Calculated properties

crystal, experiment, method, formation energy by the RPA [eV per atom], cohesive energy by the RPA [eV per atom]
CsCl-type iron monosilicide, "FeSi (P213): formation enthalpy -80.39 kJ/mol, or -0.4166 eV/atom (298 K, calorimetry by Körber and Oelsen)", the RPA on formation and cohesion (on PBE's orbitals), -0.28, 4.53